Calculated properties

Q: What does PBEsol give for AlAsCdTe (#160)?
A: The hole mass (harmonic mean over directions) is 0.143 m_e, the shear modulus (Hill average) is 23.35 GPa, the Young's modulus (Hill average) is 61.15 GPa, the elastic constant C11 is 85.75 GPa and the elastic constant C12 is 34.48 GPa.

Task: estimate the r2SCAN result for Cd2MgTe6Zn3 (#156).
Answer: formation energy -0.63 eV per atom

Q: What does r2SCAN give for Ti2NbAl2 (Amm2) (on the lattice of Ti2VAl2)?
A: The mean distance to the nearest neighbour is 2.618 Å and the mean distance from the Nb site to its 11 nearest neighbours is 2.755 Å.

Q: What does PBEsol give for Li5CuO4 (C2/m)?
A: The lowest optical phonon at the zone centre (negative if imaginary) is 244.2 cm⁻¹.

Task: estimate the PBEsol result for B19 NiTi (remark: doubtful: it relaxed to a cell whose proportions differ from the given one's by over 8%).
Answer: volume 13.0 Å³ per atom
In the lab, NiTi (P21/m) shows a volume of 13.68 Å³/atom (diffraction).

Q: What does r2SCAN give for In7P6Sb (R3m)?
A: The formation energy is -0.33 eV per atom.

Task: estimate the r2SCAN result for Ag5Pt (#187).
Answer: formation energy -0.02 eV per atom

Q: What does WC give for AgBaBiMg (#216)?
A: The density of states within about 0.2 eV of the Fermi level is 0.211 states/eV per atom and the mean Fermi velocity is 5.385 10⁵ m/s.

Task: estimate the r²SCAN+rVV10 result for In3N5Sc2 (#44).
Answer: volume 15.0 Å³ per atom

Q: What does r2SCAN give for BaCaSr2Te4 (#10) (+1% biaxial strain parallel to (100), zero out-of-plane strain)?
A: The static dielectric constant is 12.5.

Q: What does LDA give for Hg3S2Te (#44) (remark: without LO-TO splitting)?
A: The highest zone-center phonon is 280 cm⁻¹.

Q: What does PBEsol give for GaIn4Sb5 (#82)?
A: The elastic constant C44 is 28.92 GPa, the Poisson's ratio (Hill average) is 0.285, the Vickers hardness (empirical estimate) is 3.353 GPa, the longitudinal speed of sound in a polycrystal is 3.611 km/s, the transverse speed of sound in a polycrystal is 1.979 km/s and the elastic Debye temperature is 204.2 K.

Q: What does PBEsol give for BaTa2O6 (P-31m)?
A: The hole mass (harmonic mean over directions) is 1.067 m_e, the shear modulus (Hill average) is 38.02 GPa, the Young's modulus (Hill average) is 100.7 GPa, the elastic constant C11 is 220.5 GPa and the elastic constant C12 is 119.1 GPa.

Task: estimate the PBEsol+U result for BaBiO6P (#149).
Answer: electron effective mass 0.47 electron masses

Q: What does PBEsol give for AgCa2Cd (#123) (constrained to the Ca2AgIn lattice)?
A: The phonon-limited resistivity at 300 K is 12.8 μΩ cm.

Q: What does PBEsol give for Br6CdCsLu (#149)?
A: The volume is 39.0 Å³ per atom.

Task: estimate the HSE06 result for CNRb (#59).
Answer: calculated smallest direct gap 7.138 eV and hole mass (harmonic mean over directions) 3.519 m_e

Q: What does HSE06 give for Al3PtY2 (#166)?
A: The density of states within about 0.2 eV of the Fermi level is 0.480 states/eV per atom.

Q: What does HISS give for Co3NiRh2Ti2 (#69) (uniaxial strain ε = +2.4% along [001])?
A: The density of states within about 0.2 eV of the Fermi level is 0.252 states/eV per atom, the energy relative to the unstrained cell is 5.734 meV/atom and the uniaxial stress, positive in tension is 6.451 GPa.

Q: What does r2SCAN give for PRb3 (#191)?
A: The formation energy is -0.22 eV per atom.

Q: What does r2SCAN give for Mg4STe3 (#160)?
A: The volume is 30.8 Å³ per atom.

Q: What does HSE06 give for Ba2SrIn2As3P (Cm)?
A: The density is 5.253 g/cm³, the mean distance to the nearest neighbour is 2.839 Å, the lattice constant a is 16.64 Å, the lattice constant b is 4.329 Å, the lattice constant c is 7.859 Å and the β of the conventional cell is 108.8 °.

Task: estimate the PET-OMAD-S (machine-learned potential) result for AlAuZr (#194) (uniaxial strain ε = +3% along [11-20]).
Answer: energy relative to the unstrained cell 7.465 meV/atom and uniaxial stress, positive in tension 4.407 GPa

Q: What does r2SCAN give for PRhSe (#198) (remark: without LO-TO splitting)?
A: The highest zone-center phonon is 395 cm⁻¹.